Calculated properties

PBEsol gives MnAl in P4/mmm (-2.25% uniaxial strain along [001]) an average lateral strain of 0.798 %.
r2SCAN predicts that Nb3Al2Mo4 in P-3m1 (-4.5% [1-100] uniaxial strain) has a volume of 16.1 A^3/atom.
HSE06 gives ordered Na0.25Li0.75O in P1 (P1-ordered) (remark: doubtful: it includes the strain energy of another functional's geometry) a configurational energy (Cm ordering taken as zero) of -28.50 meV/atom.
HSE06 gives KAuCdS2 in P2/c (+0.5% [100] uniaxial strain) a longest S bond length in the first coordination shell of 2.623 Å and an average lateral strain of -0.179 %.
GAM gives TaRuSi in Pnma a volume of 14.3 A^3/atom.
PBEsol gives HgZn5S5Se in P3m1 a hole effective mass (harmonic mean over directions) of 0.433 m₀, a polycrystalline shear modulus in the Voigt-Reuss-Hill approximation of 28.48 GPa, a modulus of elasticity (Hill average) of 75.49 GPa, an elastic stiffness constant C11 of 108.6 GPa and an elastic stiffness constant C12 of 54.12 GPa.
HSE06 gives Mg2TeSO8 in P-4m2 a unit cell dimension a of 5.764 Å, a c-axis length of 8.164 Å, a density of 2.059 g/cm3 and an average nearest-neighbor distance ⟨d_NN⟩ of 1.665 Å.
HSE06 gives LiAgAl2Sn2Se8 in Imm2 (+0.5% [001] uniaxial strain) a calculated minimum vertical band gap of 0.894 eV and a median photon energy of the optical transitions of 5.351 eV.
PBEsol gives RuNi3Ge2Si2 in Amm2 an electronic density of states near the Fermi level (within about 0.2 eV) of 0.203 states/eV per atom.
r2SCAN gives Pb2ZnSn3S6 in C2/m (remark: doubtful: it includes the strain energy of another functional's geometry) an E_form of -0.53 eV per atom.
HSE06+BSE gives CaSbO3 in R-3 a R(589 nm) of 20.70 % and an optical constant n at 589 nm of 2.670.
HSE06+D3(BJ) gives C8H18N2S4 in C2/m a calculated minimum vertical band gap of 3.118 eV and a hole effective mass (harmonic mean over directions) of 2.608 m₀.
vdW-DF-C09 predicts that CdBi2S4 in R-3m has an electron effective mass of 0.22 m₀.
HSEsol predicts that ordered SiS0.5Se1.5 in C2/m (C2/m ordered phase, 50% dissimilar pairs) has a calculated electronic band gap of 3.13 eV.
HSE06+D3 predicts that BiGaO3 in P4mm has a calculated electronic band gap of 2.97 eV.
MACE-MPA-0 (machine-learned potential) gives Ti5Ru6Al in Immm a lowest q = 0 optical phonon frequency ν_opt (minus sign if imaginary) of 146.5 cm⁻¹.
PET-OMat-S (machine-learned potential) gives Zr2HfCu3 in P4/mmm an elastic stiffness constant C44 of 44.15 GPa, a Poisson's ratio ν_H in the Hill approximation of 0.399, a longitudinal sound speed in the polycrystalline material of 4.109 km s⁻¹, a transverse elastic wave velocity in the polycrystal of 1.682 km s⁻¹ and an elastic Debye temperature θ_D of 219.3 K.
PBEsol gives TiRh6Ga in P4/mmm an electronic density of states near the Fermi level (within about 0.2 eV) of 0.842 states/eV per atom.
LDA predicts that monteponite (CdO) (+1.6% (001) biaxial strain, out-of-plane dimension fixed) has an electronic density of states near the Fermi level (within about 0.2 eV) of 0.248 states/eV per atom, an avg. Fermi velocity v_F of 2.234 10⁵ m/s, a strain energy E_s of 7.061 meV/atom and a direction-averaged in-plane stress σ_ip (positive for tension) of 5.354 GPa.
r2SCAN gives Ru6CoNi3 in P4mm ((001) in-plane biaxial strain of -3.6%) an electronic density of states near the Fermi level (within about 0.2 eV) of 1.129 states/eV per atom and a spin polarization near the Fermi level of -6.48 %.
PBEsol predicts that Fe5B2Si in I4/mcm (at a pressure of 12 GPa) has a unit cell dimension a of 5.403 Å, a c-axis length of 9.897 Å, a density of 7.562 g/cm3, an average nearest-neighbor distance ⟨d_NN⟩ of 2.070 Å, a shortest Fe–neighbor distance in the first coordination shell of 2.084 Å and a longest Fe bond length in the first coordination shell of 2.140 Å. When Fe5B2Si (tetragonal Cr5B3 type, I4/mcm) at ambient pressure is measured, a = 5.541, c = 10.339 Å (20 K, powder XRD).
TM gives AuBi3O6 in P2/m a calculated electronic band gap of 1.36 eV.
r2SCAN gives LaTaN2O in Fmmm an electron effective mass of 0.38 m₀.
PBEsol gives CsInI3 in R-3 a density of 4.793 g/cm3, an average nearest-neighbor distance ⟨d_NN⟩ of 3.210 Å, a unit cell dimension a of 8.522 Å, a c-axis length of 20.77 Å and an average nearest-neighbor distance at the 2-coordinate I site of 3.016 Å.
TASK predicts that Lu3FeO6 in Cmc21 has a calculated electronic band gap of 2.79 eV.
PET-OMAD-S (machine-learned potential) gives Cu3AsS4 in I-42m (remark: without LO-TO splitting) a highest-frequency Γ mode without LO–TO splitting of 324 cm⁻¹.
HSE06+D3(BJ) gives HfP2O6F2 in P-3m1 a calculated minimum vertical band gap of 6.710 eV.
PBEsol+DMFT gives HfVSn2S8 in P3m1 ((0001) in-plane biaxial strain of +1%) a long-time d-shell moment in the paramagnet (maximum over sites) of 1.082 Bohr magnetons, a maximum short-time (τ = 0) d-shell moment of 1.946 Bohr magnetons and a quasiparticle mass renormalization of 2.018.
MACE-MPA-0 (machine-learned potential) predicts that ordered Ga0.5Al0.5P0.25Sb0.75 in C2 has a bulk modulus B of 56 GPa.
SevenNet-l3i5 (machine-learned potential) predicts that HfAgSi2 in P4/nmm has an elastic stiffness constant C44 of 45.17 GPa, a Poisson's ratio ν_H in the Hill approximation of 0.337, a longitudinal sound speed in the polycrystalline material of 4.663 km s⁻¹, a transverse elastic wave velocity in the polycrystal of 2.315 km s⁻¹ and an elastic Debye temperature θ_D of 300.4 K.
r2SCAN gives V3CP in Cmcm ((001) in-plane biaxial strain of -0.5%) a unit cell dimension a of 3.095 Å, a unit-cell edge length b of 9.580 Å, a c-axis length of 7.514 Å, a density of 5.837 g/cm3, an average nearest-neighbor distance ⟨d_NN⟩ of 2.082 Å and a shortest V–neighbor distance in the first coordination shell of 1.972 Å.
HSEsol gives IrNi8 in I4/mmm a calculated electronic band gap of 0.00 eV.